monoclinic Cu₂MgSiSe₂S₂ (No. 5) (bands: hse06, direction: fastest, kelvin: 300, field: 100, length: 50, height: 0.62) was studied in ensemble Monte Carlo (on r²SCAN's valleys corrected by HSE06, with an input set by hand) (remark: with an input chosen by hand), where its electron ⟨v⟩ over the first 50 nm travelled at F = 100 kV/cm equals 2.22 10⁷ cm/s and its electron mobility parallel to the electric field (Monte Carlo) equals 700 cm²/Vs.
Within r²SCAN with independent particles and HSE06's gap, at long wavelengths, tetragonal Rb₃Nb(O₂)₄ (No. 121) (gap: HSE06, wavelength: 589, thickness: 500) is found to have an independent-particle refractive index in the long-wavelength limit of 1.691 and a long-wavelength birefringence in the independent-particle approximation of 0.070.
Experiment gives Cu2MgSiSe4 (Pmn21) a volume of 21.98 Å³/atom (293 K, diffraction). wurtz-stannite Cu₂MgSiSe₄ was studied in r²SCAN, at 300 K with vibrations, where its r2SCAN volume at room temperature including vibrational effects equals 22.20 Å^3/atom.
Measurements on KSbS2 (C2/c) find a density of 3.19 g/cm³ (direct density measurement). monoclinic KSbS₂ (No. 15) was studied in r²SCAN+rVV10, where its crystallographic density D_x equals 3.26 g cm⁻³, its formation energy with respect to competing phases equals -24 meV per atom and its E_coh per atom equals 3.34 eV/atom.
cubic V₂Si₂O₇ (No. 227) was studied in r2SCAN meta-GGA, where its bulk modulus K equals 283 GPa.
Within r2SCAN meta-GGA, trigonal BaLa₄Ti₄O₁₅ (No. 158) is found to have a V/N of 12.7 Å^3/atom.
Hf₂InC MAX phase was studied in r2SCAN meta-GGA, where its G equals 102 GPa and its tensile modulus equals 245 GPa.
Within r²SCAN+rVV10, monoclinic Ni₂Sb₃Te (No. 6) is found to have an E_form of -0.21 eV/atom.